{"compound": "GaAlP₂", "space_group": "No. 156", "system": "under 1 GPa", "method": "PBE+D3(BJ)", "remark": "without LO-TO splitting", "top zone-centre optical mode [cm-1]": 452}
{"compound": "In₃SbSeTe₅", "space_group": "No. 8", "method": "PET-OMat-S (machine-learned potential)", "remark": "without LO-TO splitting", "top zone-centre optical mode [cm-1]": 179}
{"compound": "In₂TeSe", "space_group": "No. 160", "method": "optB88-vdW", "remark": "without LO-TO splitting", "top zone-centre optical mode [cm-1]": 206}
{"compound": "SrHfO₃", "space_group": "No. 127", "system": "under biaxial strain of -4.5% in the (110) plane, other dimensions fixed", "method": "PET-OMAD-S (machine-learned potential)", "remark": "without LO-TO splitting", "top zone-centre optical mode [cm-1]": 876}
{"compound": "ScInN₂", "space_group": "No. 166", "system": "[0001] axis strained uniaxially by -0.75%", "method": "DFT (PBEsol)", "remark": "without LO-TO splitting", "top zone-centre optical mode [cm-1]": 584}
{"compound": "Cd₃Zn₃SSe₅", "space_group": "No. 156", "method": "Stillinger-Weber (force field)", "remark": "without LO-TO splitting", "top zone-centre optical mode [cm-1]": 415}
{"compound": "Pb₂HfTiO₆", "space_group": "No. 107", "method": "DFT (PBEsol)", "remark": "without LO-TO splitting", "top zone-centre optical mode [cm-1]": 807}
{"compound": "TaS₂", "system": "2D sheet, +2% in-plane biaxial strain", "method": "SevenNet-0 (machine-learned potential)", "remark": "without LO-TO splitting", "top zone-centre optical mode [cm-1]": 338}
{"compound": "HfTi3O8", "space_group": "I-42m", "method": "DFT (PBEsol)", "remark": "without LO-TO splitting", "top zone-centre optical mode [cm-1]": 789}
{"compound": "AlBNSb", "space_group": "No. 160", "method": "DFT (PBEsol)", "remark": "without LO-TO splitting", "top zone-centre optical mode [cm-1]": 817}
{"compound": "In₂SeS", "space_group": "No. 187", "method": "PBE+D3(BJ)", "remark": "without LO-TO splitting", "top zone-centre optical mode [cm-1]": 274}
{"compound": "NbInBi", "space_group": "No. 9", "method": "PET-OMat-S (machine-learned potential)", "remark": "without LO-TO splitting", "top zone-centre optical mode [cm-1]": 207}
{"compound": "wurtzite MgS", "space_group": "No. 186", "method": "DFT (PBE)", "remark": "without LO-TO splitting", "top zone-centre optical mode [cm-1]": 328, "expt.": "MgS (Fm-3m): highest zone-centre phonon 240 cm⁻¹ (infrared spectroscopy)"}
{"compound": "Ca2SnVO6", "space_group": "P4/mmm", "method": "PET-OMat-S (machine-learned potential)", "remark": "without LO-TO splitting", "top zone-centre optical mode [cm-1]": 800}
{"compound": "TlInS₂-II", "method": "MACE-MPA-0 (machine-learned potential)", "remark": "without LO-TO splitting", "top zone-centre optical mode [cm-1]": 252}
{"compound": "zinc-blende GaP", "space_group": "No. 216", "system": "biaxial ε∥ = -2%, (001) plane", "method": "PET-OMat-S (machine-learned potential)", "remark": "without LO-TO splitting", "top zone-centre optical mode [cm-1]": 357, "expt.": "unstrained GaP (zincblende, F-43m): highest zone-centre phonon 365 cm⁻¹ (quoted experimental phonon frequency)"}
{"compound": "Ge₅Si", "space_group": "No. 164", "system": "biaxial ε∥ = -2%, (0001) plane", "method": "Tersoff (force field)", "remark": "without LO-TO splitting", "top zone-centre optical mode [cm-1]": 445}
{"compound": "NaNbS₂", "space_group": "No. 194", "system": "biaxial ε∥ = -1.5%, (0001) plane", "method": "PET-MAD-S 1.6 (machine-learned potential)", "remark": "without LO-TO splitting", "top zone-centre optical mode [cm-1]": 405}
{"compound": "anatase-type ZrO2", "space_group": "I41/amd", "system": "-3% biaxial strain in the (110) plane", "method": "DFT (PBEsol)", "remark": "without LO-TO splitting", "top zone-centre optical mode [cm-1]": 629, "expt.": "unstrained ZrO2 (monoclinic, P21/c): highest zone-centre phonon 753 cm⁻¹ (powder, Raman spectroscopy)"}
{"compound": "LiAsSe₂", "space_group": "No. 12", "method": "PET-OMAD-S (machine-learned potential)", "remark": "without LO-TO splitting", "top zone-centre optical mode [cm-1]": 266}
{"compound": "GaF3", "space_group": "R-3c", "system": "on the lattice of AlF3", "method": "DFT (PBE)", "remark": "without LO-TO splitting", "top zone-centre optical mode [cm-1]": 639}
{"compound": "B3 BeSe", "method": "DFT (PBE)", "remark": "without LO-TO splitting", "top zone-centre optical mode [cm-1]": 494, "expt.": "BeSe (F-43m): highest zone-centre phonon 501 cm⁻¹ (film, Raman scattering)"}
{"compound": "MnFePtNi₅", "space_group": "No. 123", "method": "MACE-MPA-0 (machine-learned potential)", "remark": "without LO-TO splitting", "top zone-centre optical mode [cm-1]": 259}
{"compound": "TiMoN₂", "space_group": "No. 174", "method": "PET-OMat-S (machine-learned potential)", "remark": "without LO-TO splitting", "top zone-centre optical mode [cm-1]": 667}